At the r2SCAN+rVV10 level, Ba<sub>2</sub>O<sub>6</sub>SrTe (#12) shows an atomic volume of 15.7 Å3/atom. According to r2SCAN+rVV10, InLi<sub>4</sub>S<sub>8</sub>SbZn<sub>2</sub> (#3) has an atomic volume of 21.0 Å3/atom. At the r2SCAN+U level, MnO<sub>7</sub>V<sub>3</sub> (#62) shows an atomic volume of 12.3 Å3/atom. At the r²SCAN level, Ac<sub>2</sub>GaN<sub>3</sub> (#15) shows an atomic volume of 17.0 Å3/atom. According to HSE06, CsHSe (#11) has an atomic volume of 35.3 Å3/atom. At the r2SCAN+rVV10 level, F<sub>5</sub>V (#79) shows an atomic volume of 12.8 Å3/atom. When F5V (Pnma) is measured, the volume is 14.16 Å³/atom (diffraction). At the r²SCAN level, OV (#148) shows an atomic volume of 10.1 Å3/atom. In experiments on OV (Fm-3m), the volume is 8.57 Å³/atom (diffraction). According to PBE0, CaO<sub>6</sub>Sr<sub>2</sub>W (#14) has an atomic volume of 13.8 Å3/atom. Experiment gives CaO6Sr2W (P21/c) a volume of 13.84 Å³/atom (293 K, diffraction). At the r²SCAN level, In9B28N37 (P3) shows an atomic volume of 11.2 Å3/atom. At the r2SCAN+rVV10 level, Ca<sub>4</sub>H<sub>8</sub>O<sub>7</sub>S (#156) shows an atomic volume of 11.8 Å3/atom. At the HSEsol level, AlMg<sub>13</sub>Se<sub>7</sub>Te<sub>7</sub> (#146) shows an atomic volume of 29.0 Å3/atom. According to HSE06, Al<sub>2</sub>O<sub>6</sub>Te (#162) has an atomic volume of 9.2 Å3/atom. At the r²SCAN level, NaO<sub>6</sub>SbTe (#163) shows an atomic volume of 13.4 Å3/atom. According to r2SCAN+rVV10, O<sub>15</sub>Ti<sub>6</sub>W (#11) has an atomic volume of 11.5 Å3/atom. According to r2SCAN+rVV10, Ge<sub>9</sub>S<sub>2</sub>Se<sub>6</sub> (#166) (spin-restricted) has an atomic volume of 24.1 Å3/atom. According to r2SCAN+U, CaMnGeO4 (Pnma) has an atomic volume of 13.5 Å3/atom.